PtPdSi in F4̄3m, No. 216; r²SCAN; theoretical band gap: 0.0 eV
WMoS4 in P-6m2, +2.4% uniaxial strain along [11-20], other dimensions held; PET-OMAD-S+D3(BJ) (machine-learned potential); energy relative to the unstrained cell: 7.029 meV/atom; uniaxial stress, positive in tension: 5.673 GPa
SnZnO₂ in Cm, No. 8, pressure: 12 GPa; LDA; volume: 12 Å³ per atom
ordered Ge₁.₅Si₁.₅N₄ in Pm, No. 6, [100]–[010] shear strain: +3%; PBE0@PBE; theoretical smallest direct gap: 5.627 eV
NaInO2 in R-3m, +2.4% biaxial strain in the (0001) plane; revPBE+D3; energy relative to the unstrained cell: 10.22 meV/atom; mean in-plane stress, positive in tension: 5.013 GPa
rock-salt VC in Fm-3m, at 6 GPa; MACE-MPA-0 (machine-learned potential) (remark: without LO-TO splitting); highest zone-center phonon: 488 cm⁻¹
Y₂ZrO₅ in Pnma, No. 62, under uniaxial strain of +1% in the [001] direction; MACE-MPA-0 (machine-learned potential); energy relative to the unstrained cell: 0.568 meV/atom; uniaxial stress, positive in tension: 1.225 GPa
NaAgO in Pnma, No. 62, pressure: 8 GPa; r²SCAN; lattice constant a: 6.560 Å; lattice constant b: 3.054 Å; lattice constant c: 7.654 Å; density: 6.361 g/cm³; mean distance to the nearest neighbour: 2.221 Å
Cu₂ZnSnO₄ in P3̄m1, No. 164, -2.4% biaxial strain parallel to (0001); GGA-PBEsol (remark: doubtful); density of states within about 0.2 eV of the Fermi level: 0.441 states/eV per atom
tausonite (strontium titanium oxide); PBE+U; theoretical smallest direct gap: 2.208 eV; vs expt.: smallest direct gap 3.74 eV (photoelectrolysis quantum efficiency)
ZrBrCl in P4/nmm, No. 129, keeping the TiBrCl lattice; GGA-PBE; density of states within about 0.2 eV of the Fermi level: 1.566 states/eV per atom
Ca2Cu6P5 in I4/mmm, -2% biaxial strain in the (001) plane; PBE+D3(BJ); theoretical band gap: 0.0 eV; vs expt.: unstrained Ca2Cu6P5 (I4/mmm): band gap 0 eV (a metal, no gap)
tungsten diarsenide (WAs₂) in C2/m, No. 12, -2.4% biaxial strain parallel to (010); GGA-PBE; longest distance from As to its first shell of neighbours: 2.970 Å; strain normal to the (010) plane: 2.189 %
PbSiCSn in P3m1, No. 156; GGA-PBE; volume: 23 Å³ per atom
PbMgSSe in R3m, No. 160; RPBE; volume: 30 Å³ per atom
Cd₃Se₂Te in Immm, No. 71; GGA-PBEsol (remark: doubtful: it includes the strain energy of another functional's geometry); formation energy: -0.4 eV per atom
LiAgSe in P4/nmm, No. 129, -1% biaxial strain parallel to (001); revTPSS; theoretical smallest direct gap: 0.831 eV
K₅AgS₃ in P6̄2m, No. 189; LDA; lowest optical phonon at the zone centre (negative if imaginary): -40.02 cm⁻¹
CaPb₃ in Pm3̄m, No. 221; MACE-MPA-0 (machine-learned potential); volume: 30 Å³ per atom; vs expt.: volume 29.25 Å³/atom (diffraction)
HfTaN₂ in Amm2, No. 38, under uniaxial strain of +2% in the [001] direction; GGA-PBEsol; volume: 11 Å³ per atom
perovskite Ti₃AlC; revPBE; formation energy: -0.6 eV per atom
CdHgZnS3 in Imm2; revPBE; volume: 25 Å³ per atom
TaW₂Mo₂C₅ in P3m1, No. 156, ordered, space group P3m1, 20% unlike pairs; revPBE; density of states within about 0.4 eV of the Fermi level: 0.295 states/eV per atom
ordered Hf₀.₄Zr₀.₆O₂ in C2/m, No. 12; r²SCAN; volume: 11 Å³ per atom